- GaSe (P-6m2, hexagonal): GLLB-SC calculated band gap 1.49 eV; vs lab value: band gap = 1.99 eV (band-edge photoluminescence peak)
- Cl5Cr2 (C2/c, monoclinic): PBE (remark: doubtful: the gap is so narrow that the bands may be inverted) hole mass (harmonic mean over directions) 2.033 m_e
- O2SnZn (P4/nmm, tetragonal): MACE-MPA-0+D3(BJ) (machine-learned potential) formation energy -1.35 eV per atom
- ordered Y3Sc0.5Al0.5N4 (C2/m, monoclinic): PET-MAD-S 1.6+D3(BJ) (machine-learned potential) formation energy -1.92 eV per atom
- Al6P5As (Pmm2), on the lattice of Ga6P5As: PBE calculated smallest direct gap 1.441 eV
- Al10ReTa (P312, trigonal): PET-OMat-S (machine-learned potential) bulk modulus 120 GPa
- FRb (Fm-3m, cubic): HSE06 calculated smallest direct gap 8.301 eV; vs lab value: band gap = 10.3 eV (rock salt, mostly low-temperature values)
- NiSnY (Pnma, orthorhombic): PBE magnetic moment 0.00 μB per atom
- InGa2AlO6 (R3), -3% uniaxial strain along [0001]: PBEsol mean transverse strain 0.703 %
- α-Ca, uniaxial [001] strain of -2%: r²SCAN density of states within about 0.2 eV of the Fermi level 1.194 states/eV per atom, energy relative to the unstrained cell 0.352 meV/atom, uniaxial stress, positive in tension -0.139 GPa
- ZrSSe (R3m): PBE+D3(BJ) (remark: doubtful) lattice constant c 18.43 Å
- B2 AlIr (Pm-3m, cubic): SevenNet-l3i5 (machine-learned potential) volume 13.7 Å³ per atom
- KLaO6Ti2 (Fm-3m, cubic): PET-MAD-S 1.6 (machine-learned potential) energy relative to the Pmm2 order 43.94 meV/atom
- Bi3S6Sb (R-3m, rhombohedral): MACE-MPA-0+D3(BJ) (machine-learned potential) formation energy -0.45 eV per atom
- tetragonal BaO2 (I4/mmm): PBE+D3(BJ) lowest optical phonon at the zone centre (negative if imaginary) 152.7 cm⁻¹
- WSSe (P-3m1), -0.75% uniaxial strain along [11-20]: optB88-vdW (remark: without LO-TO splitting) highest zone-center phonon 414 cm⁻¹; vs lab value: WSSe (Janus 2H-type monolayer, P3m1): highest zone-centre phonon = 423 cm⁻¹ (monolayer, 10 K, Raman)
- C5Ge (P3m1, trigonal), (0001) biaxial strain, ε = +2.4%: PBEsol electron effective mass 0.44 electron masses
- ZrSi4C5 (P3m1): GFN1-xTB (tight binding) electron effective mass 5.55 electron masses
- TlI, sheet: PBE0@PBE calculated smallest direct gap 4.148 eV
- CCu6Se (P-6m2, hexagonal): PET-MAD-S 1.6 (machine-learned potential) (remark: without LO-TO splitting) highest zone-center phonon 707 cm⁻¹
- Pb4SeSTe2 (P4/mmm): PBEsol volume 30.5 Å³ per atom
- HfTiNb2N4 (P2/m): PBEsol shortest distance from Nb to its first shell of neighbours 2.189 Å, longest distance from Nb to its first shell of neighbours 2.233 Å
- Ag2Au3Ni4Sn3 (P-3m1, trigonal): PBEsol density of states within about 0.4 eV of the Fermi level 0.495 states/eV per atom
- MoS2Se2Ta, two-dimensional crystal: SCAN work function 5.20 eV
- ordered Sc0.8In0.2N (Immm, orthorhombic): PBE hole mass (harmonic mean over directions) 0.458 m_e
- HfN (Fm-3m), on the lattice of TiN: r²SCAN density of states within about 0.2 eV of the Fermi level 0.240 states/eV per atom, mean Fermi velocity 12.98 10⁵ m/s
- ordered GeHf0.5Ti0.5O3 (I4mm, tetragonal), at 6 GPa: LDA hole mass (harmonic mean over directions) 0.601 m_e
- TaWS4, sheet, +4.5% biaxial strain in its plane: PBEsol density of states within about 0.2 eV of the Fermi level 0.356 states/eV per atom, energy relative to the unstrained cell 61.16 meV/atom, mean in-plane stress, positive in tension 6.563 N/m
- ordered Cd0.5Hg0.5S0.5Se0.5 (P3m1, trigonal): PBEsol (remark: doubtful) elastic constant C44 12.36 GPa, Poisson's ratio (Hill average) 0.378, longitudinal speed of sound in a polycrystal 3.380 km/s, transverse speed of sound in a polycrystal 1.495 km/s, elastic Debye temperature 167.7 K
- Cd4S2TeSe (P-4m2): PBE calculated smallest direct gap 0.479 eV
- Te2Zr (P-3m1, trigonal), (0001) biaxial strain, ε = +2.25%: LDA volume 28.6 Å³ per atom
- B2 RuSi: PBEsol density of states within about 0.2 eV of the Fermi level 0.125 states/eV per atom